Crystal  Symmetry  Functional  Calculated band gap [eV]  lab value
Be2KBO3F2  R32  HSE06@PBE  8.03  optical gap = 9.7 eV (7 K, lowest)